Calculated properties

rhombohedral ordered Hg0.2Zn0.8Te (R3m, rhombohedral) by PET-OMat-S (machine-learned potential) -> volume per atom 31.0 Å3/atom
orthorhombic Zr4CN3 (Cmmm, orthorhombic) by r2SCAN -> volume per atom 12.3 Å3/atom
cubic ScYIr4 (F-43m, cubic) by r2SCAN+SOC -> volume per atom 17.4 Å3/atom
Co2FeSn (P4/mmm) by BLYP -> volume per atom 14.3 Å3/atom
Zr4AuCu (Cmmm) by optPBE-vdW -> volume per atom 20.6 Å3/atom
monoclinic BiO2 (C2/c, monoclinic), uniaxial [100] strain of -1.6% by PET-OMat-S (machine-learned potential) -> volume per atom 14.8 Å3/atom; vs experimental value: unstrained BiO2 (C2/c): volume 13.98 Å³/atom (diffraction)
cubic Zr6RhNi (Pm-3, cubic) by MACE-MPA-0 (machine-learned potential) -> volume per atom 19.9 Å3/atom
monoclinic Al3Se2S2 (C2/m, monoclinic) by r2SCAN+D3(BJ) -> volume per atom 18.6 Å3/atom
monoclinic CdAlSiN3 (P21, monoclinic) by HSE06 -> volume per atom 11.3 Å3/atom
triclinic PdAuCuSn (P-1, triclinic) by HSE06 -> volume per atom 16.4 Å3/atom
GaN (P42/mnm) by r2SCAN -> volume per atom 12.0 Å3/atom; vs experimental value: GaN (P63mc): volume 11.52 Å³/atom (diffraction)
monoclinic ordered Cd0.75Hg0.25S0.25Te0.75 (Pm, monoclinic) by r2SCAN-L -> volume per atom 33.0 Å3/atom
rhombohedral ordered Sc0.5In0.5N (R-3m, rhombohedral), (0001) biaxial strain, ε = +0.75% by PET-OMAD-S (machine-learned potential) -> volume per atom 12.0 Å3/atom
Co2AlSi2 (P-3m1) by rMS-RPBEl -> volume per atom 12.2 Å3/atom
Li2Po (Fm-3m) by r2SCAN+rVV10 -> volume per atom 24.6 Å3/atom
monoclinic Au3Ag2 (C2/m, monoclinic) by PBEsol -> volume per atom 16.8 Å3/atom
orthorhombic ordered RuCuZn1.5Cd0.5 (Fmmm, orthorhombic), (001) biaxial strain, ε = +2% by PBEsol -> volume per atom 13.8 Å3/atom
beta1-Cu3Al by PBEsol+D3(BJ) -> volume per atom 11.5 Å3/atom
cubic LiTaRuPb (F-43m, cubic) by PET-OMat-S (machine-learned potential) -> volume per atom 16.6 Å3/atom
tetragonal CaIrNiP2 (I-4m2, tetragonal) by MACE-MPA-0 (machine-learned potential) -> volume per atom 15.3 Å3/atom
Sr2ScSbO6 (R-3) by PBEsol -> volume per atom 12.9 Å3/atom
orthorhombic Ir2In2B (Immm, orthorhombic) by PBEsol -> volume per atom 15.7 Å3/atom
tetragonal Zr2N (I41/amd, tetragonal) by r2SCAN -> volume per atom 16.4 Å3/atom
Sn2GeSTe2 (Cm) by PET-OMat-S (machine-learned potential) -> volume per atom 29.0 Å3/atom